formula	symmetry	system	method	remark	cell volume per atom [Å3/atom]	expt.
AgBaSeF	#129	uniaxial [100] strain of +1%	HSE06	-	22.7	-
mercuric telluride	#136	-	r2SCAN	-	37.6	HgTe (F-43m): volume 33.85 Å³/atom (diffraction)
RhFe2V	#139	-	r2SCAN	doubtful	12.9	-
Zn2SrO3	#71	(001) in-plane biaxial strain of -3%	r2SCAN	-	12.0	-
PdRb2ClF2Br	#38	-	LDA	-	22.5	-
ordered GaAs0.5Sb0.5	#156	uniaxial [11-20] strain of +1.2%	PBEsol	-	25.7	-
CoRuVSi3	#160	pressure: 6 GPa	HSE06	-	13.4	-
rhombohedral LaGaO3	R-3c	+2.4% uniaxial strain along [1-100]	PET-OMat-S (machine-learned potential)	-	12.3	unstrained LaGaO3 (R-3c): volume 11.91 Å³/atom (diffraction)
Nb5Zr2	#166	-	PBEsol	-	18.6	-
Cu4S3O	#121	-	PBEsol	-	15.4	-
fluorite-type Sn2Pt	-	-	OFR2	-	22.4	volume 22.19 Å³/atom (diffraction)
ordered Sc2P0.5As0.5Bi	#10	-	r2SCAN	-	23.1	-
In3Co2Hf3	#189	-	r2SCAN	-	18.3	-
Rb2KInBr4	P2/m	-	LAK	-	39.1	-
Hf3Sn	Pm-3n	-	HSE06	-	21.8	-
Cd7S2Te5	#160	-	PET-MAD-S 1.6 (machine-learned potential)	-	32.2	-
Sn5C	I-4m2	-	r2SCAN	-	28.1	-
ordered Zn0.25Hg0.75Te	#160	-	r2SCAN	-	33.7	-
AlBP2	#115	(001) in-plane biaxial strain of +1%	r2SCAN	-	16.1	-
ordered CrSe0.25S1.75	#8	-	r2SCAN+rVV10	-	16.7	-
La2Y4SnSiC2	I4/mmm	-	r2SCAN	-	24.6	-
Au2Sr	#227	-	r2SCAN	-	23.1	Au2Sr (Imma): volume 24.15 Å³/atom (diffraction)
CaYPd4Zn2	P-6m2	-	TM	-	18.4	-
ordered Sc0.75Al0.25N	#221	uniaxial [001] strain of -1.5%	r2SCAN	-	10.7	-
HInS2	#160	-	r2SCAN	-	21.2	-
RuW2Ta2	#69	-	SOGGA11	-	16.6	-
Sc2ZnAl	P4/mmm	+3% biaxial strain in the (110) plane	PBEsol	-	19.3	-
B20 manganese monosilicide	#198	-	MACE-MPA-0 (machine-learned potential)	-	11.8	volume 11.84 Å³/atom (diffraction)
Ga2AgLiTe4	#82	uniaxial [110] strain of +1.2%	vdW-DF3-opt1	-	29.9	-
AuTi	#123	-	MACE-MPA-0 (machine-learned potential)	-	17.1	AuTi (Pm-3m): volume 17.23 Å³/atom (diffraction)
Zr6C2O	P-31m	-	MACE-MPA-0 (machine-learned potential)	-	16.8	-
SnSi7	I-42m	at 1 GPa	GFN1-xTB (tight binding)	-	22.7	-